DFT results

## Mo4Ta3Ti [No. 35]
PET-OMat-S (machine-learned potential) results
volume: 16.8 Å³/atom

## alpha-cesium tin triiodide
PET-OMat-S (machine-learned potential) results
volume: 50.0 Å³/atom
lab value: CsSnI3 (Pnma): volume 43.59 Å³/atom (300 K, diffraction)